Experiment gives BaCuSeF (P4/nmm) a band gap of 3.0 eV (optical measurement). We ran HSE06 on tetragonal BaCuSeF [P4/nmm] and found that its calculated Eg is 2.53 eV. We ran GGA-PBE on ErMn6Ag6 [C2/m] and found that its atomic volume is 16.8 Å³/atom. We ran HSE06 on monoclinic Sc4In3YN8 [Pm] (+1.6% biaxial strain parallel to (001), zero out-of-plane strain) and found that its calculated smallest direct gap is 2.151 eV. We ran GGA-PBE on cubic potassium hexachlorotellurate [Fm-3m] (pressurized to 1 GPa) and found that its calculated smallest direct gap is 2.677 eV. When orthorhombic YTaSe4 [Cmc21] (pressurized to 1.5 GPa) is calculated with r²SCAN (remark: doubtful: it relaxed to a cell whose proportions differ from the given one's by over 8%), the atomic volume is 26.9 Å³/atom. We ran GGA-PBE on antiperovskite Sc3InN [Pm-3m] (-1.5% biaxial strain in the (001) plane) and found that its electronic density of states near the Fermi level (within about 0.2 eV) is 0.458 states/eV per atom, its energy relative to the unstrained structure is 6.204 meV atom⁻¹ and its average of the two in-plane principal stresses (tension taken as positive) is -3.859 GPa. When YTi2Ga2Sb [P4mm] (at 2 GPa) is calculated with GGA-PBE, the atomic volume is 20.4 Å³/atom. We ran LDA on cubic ordered Si0.375Ge0.625 [P-43m] (+0.5% isotropic strain within the (001) plane) and found that its atomic volume is 21.0 Å³/atom. We ran GGA-PBEsol on NbWAl6 [P4/mmm] (at 8 GPa) and found that its softest optical mode frequency at q = 0 (negative if unstable) is 132.2 1/cm. We ran GGA-PBEsol on orthorhombic ordered Ta0.5Nb0.5N [Imm2] and found that its atomic volume is 10.7 Å³/atom. When BaSrOSe [P4/mmm] is calculated with GGA-PBE, the length of lattice vector a is 4.178 angstrom, the unit cell dimension c is 6.312 angstrom, the ρ_calc is 4.822 g/cc, the average distance from each atom to its closest neighbor is 2.954 angstrom, the distance from oxygen to the closest atom in its first coordination shell is 2.954 angstrom and the first-shell O bond distance (max.) is 3.156 angstrom. We ran GGA-PBEsol on MgZnSe2 [P3m1] and found that its length of lattice vector a is 4.086 angstrom, its unit cell dimension c is 6.711 angstrom, its ρ_calc is 4.238 g/cc and its average distance from each atom to its closest neighbor is 2.475 angstrom.